DFT results

| formula | space group | system | lab value | functional | cell volume per atom [Å³ per atom] |
|---|---|---|---|---|---|
| cobalt metastannate | R-3 | -3% uniaxial strain along [0001] | - | hybrid DFT (HSE06) | 11.2 |
| C<sub>4</sub>H<sub>10</sub>F<sub>4</sub>GeS<sub>2</sub> | P2<sub>1</sub>/c | at 4.5 GPa | C4H10F4GeS2 (P21/c) at ambient pressure: volume = 10.28 Å³/atom (120 K, diffraction) | HSE06+D3(BJ) | 8.5 |